Simulation summary

PET-MAD-S 1.6 (machine-learned potential) predicts that Ti2CSi (P63/mmc) (+0.5% biaxial strain in the (0001) plane) (remark: without LO-TO splitting) has a maximum zone-center phonon frequency (no LO-TO splitting) of 586 cm-1.
r2SCAN+D4 predicts that ordered Mg0.4Cd0.6Te (I-4m2) (+2.4% uniaxial deformation along [100]) has an atomic volume of 34.5 Å³/atom.
r2SCAN+rVV10 gives BaCoF6 (R-3m) a net magnetization of 0.62 Bohr magnetons per atom.
DFT-PBEsol predicts that La2Zn2AsSbO2 (P4mm) (+2.4% (001) biaxial strain) (remark: without LO-TO splitting) has a maximum zone-center phonon frequency (no LO-TO splitting) of 380 cm-1.
DFT-HSE06 predicts that AuZnGe (F-43m) has an enthalpy of formation of -0.06 eV/atom.
GFN1-xTB (tight binding) gives Ge3Si (P-4m2) (+1.5% uniaxial strain along [001]) an elastic strain energy of 1.201 meV/atom and a longitudinal stress in uniaxial tension (+) or compression (−) of 1.097 GPa.
DFT-HSE06 predicts that B19 TiPd (Pmma) (under biaxial strain of +2.4% in the (100) plane, other dimensions fixed) has a calculated band gap of 0.00 eV.
DFT-r2SCAN gives BeGaAlTe4 (I-4) (+0.8% biaxial strain in the (001) plane) a minimum optical phonon frequency ω_min at the Γ point (imaginary modes negative) of 73.18 cm-1.
rVV10 gives Zr2SSeTe2 (P3m1) (lattice fixed to that of Mo2SSeTe2) (remark: without LO-TO splitting) a maximum zone-center phonon frequency (no LO-TO splitting) of 357 cm-1.
r2SCANh gives Cs2PdSe2 (Immm) (lattice fixed to that of Cs2PdS2) a calculated band gap of 1.76 eV.
HISS gives NiAs-type SnCu (P63/mmc) (-1% biaxial strain in the (0001) plane) a calculated band gap of 0.00 eV.
MS2 gives K2MgCdP2 (P-4m2) a calculated direct band gap of 1.396 eV.
DFT-PBEsol predicts that La2PdZn (Amm2) has a N(E) within ~0.2 eV of E_F of 1.103 states/eV per atom, a ⟨v_F⟩ of 2.320 10⁵ m/s, an arithmetic mean of the Voigt and Reuss shear moduli of 10.61 GPa, a modulus of elasticity (Hill average) of 29.85 GPa, a directionally averaged bare plasma frequency of 2.657 eV and a direction-averaged resistivity scaling figure of merit (ρ_0λ) of 18.79 10⁻¹⁶ Ω m².
mBEEF predicts that SrHgIn2Ge (I4mm) (-1.6% (110) biaxial strain) has an atomic volume of 26.2 Å³/atom.
MACE-MPA-0 (machine-learned potential) predicts that ordered InP0.2Sb0.8 (R3m) (-1.5% (0001) biaxial strain) has an atomic volume of 33.4 Å³/atom.
MACE-MPA-0 (machine-learned potential) gives Na2Li2ZrO4 (C2/m) an arithmetic mean of the Voigt and Reuss shear moduli of 36.33 GPa, a modulus of elasticity (Hill average) of 90.97 GPa, a Hill-averaged Poisson ratio of 0.252, an isotropic aggregate V_P of 5.903 km/s, a shear sound speed (polycrystalline) of 3.400 km/s and a Debye temperature from elastic constants of 482.7 K.
evGW@r2SCAN gives KNaZrCl6 (I-4) a calculated band gap of 7.45 eV.
DFT (LDA) gives Ge3Pb3C2 (Pmm2) an enthalpy of formation of 0.57 eV/atom.
DFT-r2SCAN predicts that Lu3FeSb (Pm-3m) has a minimum optical phonon frequency ω_min at the Γ point (imaginary modes negative) of 50.85 cm-1.
DFT-r2SCAN gives Ag2MnZrSe4 (Fmm2) a direction-averaged hole mass m_h (harmonic mean) of 0.892 mₑ, an arithmetic mean of the Voigt and Reuss shear moduli of 8.65 GPa, a modulus of elasticity (Hill average) of 24.55 GPa, a highest Gamma-point phonon wavenumber of the calculated cell of 262.5 cm-1, a highest spin magnetic moment among all atomic sites of 4.416 Bohr magnetons and a Hill-averaged Poisson ratio of 0.420.
DFT-PBEsol gives Zr3Nb2MoN6 (P3m1) a resistivity ρ at 300 K of 102.3 μΩ cm.
DFT (LDA) gives Cu2GeCl6 (R-3) a minimum optical phonon frequency ω_min at the Γ point (imaginary modes negative) of 37.17 cm-1.
PET-OMAD-S (machine-learned potential) predicts that In2SnTe (I-42d) has a minimum optical phonon frequency ω_min at the Γ point (imaginary modes negative) of 33.22 cm-1, a direction-averaged lattice contribution to the thermal conductivity at 300 K of 2.889 W/m·K, a lattice thermal conductivity perpendicular to the c axis at 300 K of 2.971 W/m·K, a c-axis component of the lattice thermal conductivity tensor at 300 K of 2.725 W/m·K and a directionally averaged lattice thermal conductivity at 300 K without isotope scattering of 2.908 W/m·K.
PET-OMat-S (machine-learned potential) predicts that MgMnPd4Au2N2 (I4/mmm) (remark: not the ground state; without LO-TO splitting) has a maximum zone-center phonon frequency (no LO-TO splitting) of 604 cm-1.
DFT-HSE06 gives Sc2Pt3Al (R-3m) an atomic volume of 16.9 Å³/atom.
SG4 predicts that In4Al2AsPSb4 (C2) has an enthalpy of formation of -0.06 eV/atom.
rev-vdW-DF2 gives ordered In0.2Ga0.8As (R3m) (remark: doubtful: it includes the strain energy of another functional's geometry) an enthalpy of formation of -0.27 eV/atom.
DFT-r2SCAN gives NaSr2AcTe2Se2 (P2/m) (+3% uniaxial strain along [010]) a calculated band gap of 1.69 eV.
HISS gives Lu4Ir2AgAuC2 (I4/mmm) a calculated band gap of 0.00 eV.
DFT-PBEsol predicts that La3In2Ge (P-3m1) (remark: without LO-TO splitting) has a maximum zone-center phonon frequency (no LO-TO splitting) of 146 cm-1.
MACE-MPA-0 (machine-learned potential) predicts that LaTiBN (P4/nmm) (remark: without LO-TO splitting) has a maximum zone-center phonon frequency (no LO-TO splitting) of 1105 cm-1.
As measured, unstrained BAs (zinc blende, F-43m) has a highest zone-centre phonon of 698 cm⁻¹ (single crystal, 294 K, Raman spectroscopy). DFT-PBEsol predicts that c-boron arsenide (uniaxial strain ∥ [001]: +3%, transverse dimensions constant) (remark: without LO-TO splitting) has a maximum zone-center phonon frequency (no LO-TO splitting) of 671 cm-1.